DFT results

Formula  Symmetry  System  measured  Method  Result
SnCu2Ag  Amm2  -  -  HSE  density of states within about 0.2 eV of the Fermi level 0.227 states/eV per atom
AlPt3  P-6m2  -  -  r2SCAN-L  density of states within about 0.2 eV of the Fermi level 0.462 states/eV per atom
AlCuPdIr  F-43m  [110] axis strained uniaxially by -0.5%  -  r²SCAN  density of states within about 0.2 eV of the Fermi level 0.354 states/eV per atom; mean Fermi velocity 5.749 10⁵ m/s; energy relative to the unstrained cell 0.218 meV/atom; uniaxial stress, positive in tension -1.078 GPa
TaAlSi  Fdd2  -  -  SOGGA  density of states within about 0.2 eV of the Fermi level 0.309 states/eV per atom
SnGe5Si2  Cmm2  +3% biaxial strain in the (001) plane  -  GFN1-xTB (tight binding)  density of states within about 0.2 eV of the Fermi level 0.052 states/eV per atom; energy relative to the unstrained cell 13.15 meV/atom; mean in-plane stress, positive in tension 2.764 GPa
L10 CoPt  P4/mmm  -1% uniaxial strain along [001]  CoPt (P4/mmm): ordered moment 1.7 μB (for Co, on a powder)  LDA+SOC  density of states within about 0.2 eV of the Fermi level 1.272 states/eV per atom; largest spin moment on one atom 1.719 μB; largest orbital moment on one atom, in size 0.086 μB
Sn2GeSi  Fmm2  (100)-plane biaxial strain: -1.5%  -  LDA  density of states within about 0.2 eV of the Fermi level 0.124 states/eV per atom
InZn  P63/mmc  -  -  LDA  density of states within about 0.2 eV of the Fermi level 0.292 states/eV per atom; mean Fermi velocity 12.37 10⁵ m/s